Calculated properties

HSE predicts that FeO (P6_3/mmc) (moments aligned in the same direction) (remark: doubtful: the run may have ended in a false, metastable or unconverged electronic or spin state) has a maximum atom-resolved spin moment of 3.724 μ_B. When FeO (Fm-3m) is measured, the ordered moment is 4.03 μB (for Fe, for the composition Fe₀.₉₉O, at 8 K, by neutron diffraction, on a powder).
HSE gives Pb4MnSe2Te3 (I4mm) (+2.4% biaxial strain in the (001) plane, other dimensions held) (remark: not the ground state) a maximum atom-resolved spin moment of 4.665 μ_B, an E_strained − E_unstrained of 12.05 meV per atom and an average of the two in-plane principal stresses (tension taken as positive) of 2.406 GPa.
r²SCAN predicts that Na2MnSnSe4 (I-4) (+2.4% uniaxial strain along [001]) has a maximum atom-resolved spin moment of 4.299 μ_B.
DFT-LDA predicts that Fe2P2O7 (P2_1/c) has a maximum atom-resolved spin moment of 3.501 μ_B.